Computed values

## FeC$_{2}$N$_{2}$S$_{2}$ in C2/m, monoclinic, -1.5% [100] uniaxial strain
HSE06 results
remark: not the ground state
highest spin moment of any atom: 3.460 Bohr magnetons
experimental value: unstrained FeC2N2S2 (C2/m): ordered moment 4.95 μB (for Fe, 10 K, neutron powder diffraction)

## VTiTaO$_{6}$ in P4$_{2}$nm, tetragonal
MS0 results
highest spin moment of any atom: 1.793 Bohr magnetons

## MnCN2 in R-3m
PBEsol+SOC results
highest spin moment of any atom: 4.298 Bohr magnetons
maximum absolute site-resolved orbital moment m$_{orb}$: 0.001 Bohr magnetons

## Rb2MnPbS4 in I-42m
r2SCAN+rVV10 results
remark: not the ground state
highest spin moment of any atom: 4.423 Bohr magnetons

## CuF$_{3}$ (copper trifluoride) in C2/m, monoclinic
r2SCAN+rVV10 results
highest spin moment of any atom: 1.205 Bohr magnetons

## FeNi$_{2}$S$_{4}$ in C2/m, monoclinic, in the unit cell of FeNi$_{2}$Se$_{4}$
HSE06 results
remark: doubtful
highest spin moment of any atom: 3.843 Bohr magnetons

## TbAgTe$_{2}$ in P-42$_{1}$m, tetragonal, at 1 gigapascals
PBEsol results
highest spin moment of any atom: 5.803 Bohr magnetons

## InFeB$_{2}$O$_{6}$ in R-3, rhombohedral, uniaxial ε_[11-20] = +2%, ε$_{⊥}$ = 0
PBEsol results
remark: not the ground state
highest spin moment of any atom: 3.975 Bohr magnetons
strain-induced change in total energy: 4.034 meV per atom
σ$_{uniaxial}$ (tensile > 0): 6.520 GPa

## GdScO$_{2}$ in R-3m, rhombohedral
PBEsol+SOC results
highest spin moment of any atom: 6.715 Bohr magnetons
maximum absolute site-resolved orbital moment m$_{orb}$: 0.035 Bohr magnetons

## BeMn$_{3}$Te$_{4}$ in P3m1, trigonal
r2SCAN results
remark: not the ground state
highest spin moment of any atom: 4.609 Bohr magnetons

## Li3CeBi2 in P-3m1, +0.75% biaxial strain in the (10-10) plane
HSE06 results
highest spin moment of any atom: 0.994 Bohr magnetons
strain-induced change in total energy: 0.264 meV per atom
half-trace of the in-plane stress tensor (compression negative): 0.643 GPa

## ScSbNi$_{2}$O$_{6}$ in R3, rhombohedral, (11-20)-plane biaxial strain: -1.5%
PBEsol+U results
remark: not the ground state
highest spin moment of any atom: 1.750 Bohr magnetons
experimental value: unstrained ScSbNi2O6 (R3): ordered moment 1.72 μB (for Ni, 4 K, neutron powder diffraction)

## VGaFe$_{2}$ in P4/mmm, tetragonal, in the unit cell of VGaRu$_{2}$
r2SCAN results
remark: doubtful
highest spin moment of any atom: 2.586 Bohr magnetons

## RuOF in P3m1, trigonal
r2SCAN+rVV10 results
highest spin moment of any atom: 0.597 Bohr magnetons

## K$_{2}$VI$_{3}$F in Immm, orthorhombic
HSEsol results
highest spin moment of any atom: 2.390 Bohr magnetons

## MnGe$_{2}$I$_{6}$ in C2/m, monoclinic
SCAN+rVV10 results
highest spin moment of any atom: 4.469 Bohr magnetons